DFT results

In the lab, HfO2 (PbCl2 type, Pnma) shows a bulk modulus of 340 GPa. rutile hafnia was studied in DFT-PBEsol, where its K0 equals 229 GPa. Li8PtO6 (space group R-3) was studied in DFT-PBEsol, where its calculated band gap equals 2.18 eV. As measured, GaP (F-43m) at ambient pressure has a volume of 20.24 Å³/atom (diffraction). Within DFT-PBE, cubic gallium phosphide (at 8 GPa) is found to have an atomic volume of 19.3 Å3/atom. Within PET-MAD-S 1.6+D3(BJ) (machine-learned potential), B2NP (space group Amm2) is found to have a Voigt–Reuss–Hill shear modulus of 91.15 GPa, a polycrystalline Young's modulus (Hill) of 232.6 GPa, a Hill-averaged Poisson ratio of 0.276, a vL (polycrystal) of 10.57 km/s, a speed of sound (shear waves, polycrystal) of 5.878 km/s and a Debye temperature (elastic) of 890.6 K. Experiment gives AgInO2 (R-3m) a volume of 14.63 Å³/atom (diffraction). delafossite silver indium oxide (space group R-3m) was studied in WC, where its atomic volume equals 14.9 Å3/atom. As measured, ZnO (P63mc) has a highest zone-centre phonon of 552 cm⁻¹ (the silent B1 mode, at 10 K, by inelastic neutron scattering, on a single crystal). rock-salt zinc oxide (space group Fm-3m) was studied in DFT-PBE (remark: without LO-TO splitting), where its top zone-centre optical mode equals 210 cm-1. HfRuTi2N4 (space group P4mm) (on the lattice of HfZrTi2N4) was studied in DFT-PBEsol, where its density of electronic states g(E) within roughly 0.2 eV on either side of the Fermi level equals 0.565 states/eV per atom. Within DFT-PBEsol, HfTaCN (space group P4/mmm) is found to have an atomic volume of 11.2 Å3/atom. CaZn2P2 (space group P-3m1) was studied in DFT-PBEsol, where its electron effective mass equals 0.33 mₑ. Within PET-OMAD-S (machine-learned potential), elpasolite Rb2NaInF6 (on the lattice of Cs2NaInF6) is found to have a Voigt–Reuss–Hill shear modulus of 17.28 GPa, a polycrystalline Young's modulus (Hill) of 42.75 GPa, an elastic constant C11 of 51.32 GPa, an elastic constant C12 of 15.00 GPa, an elastic constant C44 of 16.71 GPa and a Hill-averaged Poisson ratio of 0.237. Within DFT-PBEsol, CaRh2Ge2 (space group I4/mmm) is found to have a mass per unit volume of 7.398 g/cm^3, a mean NN distance of 2.581 Å, a cell length a of 4.119 Å, a c-axis lattice parameter of 10.35 Å and an average distance from the Ge site to its 5 nearest neighbors of 2.463 Å. In experiments on SrTe (Fm-3m), the smallest direct gap is 3.6 eV (optical spectroscopy). NaCl-type strontium telluride was studied in TPSS, where its calculated band gap equals 1.82 eV. Zn3STe2 (space group I-4m2) was studied in PET-MAD-S 1.6+D3(BJ) (machine-learned potential), where its Voigt–Reuss–Hill shear modulus equals 28.26 GPa, its polycrystalline Young's modulus (Hill) equals 72.68 GPa, its elastic constant C11 equals 101.8 GPa, its elastic constant C12 equals 24.72 GPa, its elastic constant C13 equals 44.42 GPa and its elastic constant C33 equals 78.36 GPa. Within DFT-PBEsol, ordered Mg0.5Zn0.5O (space group P3m1) (+0.75% biaxial strain in the (0001) plane) is found to have a Voigt–Reuss–Hill shear modulus of 42.09 GPa, a polycrystalline Young's modulus (Hill) of 113.8 GPa, an elastic constant C11 of 196.0 GPa, an elastic constant C12 of 111.0 GPa and an elastic constant C13 of 99.06 GPa. Experimentally, Pd (Fm-3m) has a volume of 14.71 Å³/atom (diffraction). Within MACE-MPA-0 (machine-learned potential), fcc palladium is found to have an atomic volume of 15.5 Å3/atom. When unstrained SnO2 (P42/mnm) is measured, the volume is 11.91 Å³/atom (diffraction). rutile SnO2 (space group P42/mnm) (+1.5% biaxial strain in the (001) plane) was studied in rigid-ion Morse (force field), where its atomic volume equals 12.2 Å3/atom. Within PET-OMAD-S (machine-learned potential), Pt4TeS3 (space group I-42m) is found to have a K0 of 114 GPa. Mg3PbS4 (space group Pm-3m) was studied in DFT (LDA), where its E_form equals -1.21 eV atom⁻¹. rhombohedral sodium azide (started as R-3m) was studied in rSCAN, where its calculated minimum direct energy gap equals 4.835 eV. When BP (F-43m) is measured, the thermal conductivity is 350 W/(m K) (300 K). Within PET-MAD-S 1.6 (machine-learned potential), zinc-blende boron phosphide is found to have a directionally averaged lattice thermal conductivity κL at 300 K of 450.2 W/mK and a directionally averaged lattice thermal conductivity at 300 K without isotope scattering of 496.9 W/mK. In experiments on unstrained LiBO2 (P21/c), the volume is 9.26 Å³/atom (diffraction). lithium metaborate (space group I-42d) (-0.75% biaxial strain in the (001) plane) was studied in PET-OMAD-S (machine-learned potential), where its atomic volume equals 7.1 Å3/atom. Within PET-OMAD-S (machine-learned potential), ReP2 (space group P63/mmc) is found to have an E_form of 0.10 eV atom⁻¹. AlBAs2 (space group R3m) was studied in DFT-PBEsol, where its hole eff. mass (directional harmonic avg.) equals 0.219 mₑ, its Voigt–Reuss–Hill shear modulus equals 59.45 GPa, its polycrystalline Young's modulus (Hill) equals 146.3 GPa, its elastic constant C11 equals 165.7 GPa and its elastic constant C12 equals 42.59 GPa. ordered Sc0.5In0.5N (space group P-4m2) was studied in DFT-PBE, where its atomic volume equals 15.3 Å3/atom.